DFT results

| Compound | Space group | Method | Volume [Å³/atom] | experiment |
|---|---|---|---|---|
| rhombohedral Pa2O4S | R-3m | r²SCAN+rVV10 | 16.3 | - |
| rhombohedral Pb2Mg5Se7 | R-3m | r2SCAN | 23.0 | - |
| orthorhombic LuRhGe | Pnma | PBE | 18.1 | volume = 17.73 Å³/atom (diffraction) |
| GaTaO4 | Pc | r2SCAN | 10.2 | - |
| monoclinic LaMg2RuO6 | P21 | r2SCAN | 11.4 | - |
| Rb3NiO2(O2)2 | P-1 | r²SCAN+U | 19.8 | - |
| orthorhombic Cm3NiPd2 | Pnma | r2SCAN | 22.2 | - |
| orthorhombic Pb2SnF6 | Cmcm | PBE | 18.9 | - |
| KGdPd6 | P4/mmm | r2SCAN | 17.8 | - |
| rhombohedral La2NiPtO6 | R-3 | r²SCAN+U | 12.4 | - |
| orthorhombic LiCo5 | Cmmm | r2SCAN | 10.9 | - |
| monoclinic Ti5Te6 | C2/m | r²SCAN+D4 | 24.4 | - |
| Cs2C3O7 | P21 | r2SCAN | 18.8 | - |
| BaYFe2O5 | P4/mmm | PBE | 12.9 | volume = 12.94 Å³/atom (diffraction) |
| brannerite-type thorium titanate | - | HSE06 | 12.8 | volume = 12.84 Å³/atom (diffraction) |
| rhombohedral Ca4MnO5 | R-3m | r²SCAN+U | 13.2 | - |
| tetragonal AgScTe2 | P-421m | r2SCAN | 26.9 | - |
| NaAgP2S6 | P1 | HSE06 | 23.8 | - |
| Na5Cr3O8 | C2 | r²SCAN+U | 10.4 | - |
| In2TiBr6 | I4/m | r²SCAN+rVV10 | 29.4 | - |
| orthorhombic ScVNi2H6 | Amm2 | r2SCAN | 7.1 | - |
| rhombohedral CsLuCd3Te5 | R3m | r2SCAN | 36.9 | - |
| monoclinic TlCr3V2S8 | Cm | r2SCAN | 18.6 | - |
| orthorhombic K2GdF5 | Cmcm | r²SCAN+rVV10 | 17.1 | - |